Formula; Symmetry; Case; Theory; Remark; Result; measured
B2 nickel monoaluminide; Pm-3m; -; revPBE; -; average volume per atom 12.3 Å3/atom; volume 11.96 Å³/atom (diffraction)
lanthanum scandate; P3m1; -; PBE; -; average volume per atom 14.2 Å3/atom; LaScO3 (Pnma): volume 13.31 Å³/atom (diffraction)
TiTaCo6; P4/mmm; uniaxial strain ε = +1.5% along [100]; PBEsol; -; "unit-cell parameter c 7.078 Å; theoretical density 10.62 g/cm3; average nearest-neighbor distance ⟨d_NN⟩ 2.496 Å; shortest Ta–neighbor distance in the first coordination shell 2.529 Å; distance from Ta to its farthest first-shell neighbor 2.553 Å; mean transverse strain ε_trans -0.506 %"; -
Ta6WB7; C2/m; -; PBEsol; -; density of states within about 0.4 eV of the Fermi energy 0.225 states/eV per atom; -
palladium monogermanide; P6_3mc; keeping the PbGe lattice; rev-vdW-DF2; -; lowest Γ-point phonon frequency excluding acoustic modes (imaginary reported as negative) -44.16 cm-1; -
Ga2BAl3N6; P31m; +2% (0001) biaxial strain; revPBE; -; electron effective mass 0.28 m_0; -
LaVN2; P4/mmm; -; PET-OMat-S (machine-learned potential); not the ground state; formation energy from the elements -0.55 eV/atom; -
BiSbS4; P-6m2; -; PBEsol; -; density of states within about 0.2 eV of the Fermi energy 0.629 states/eV per atom; -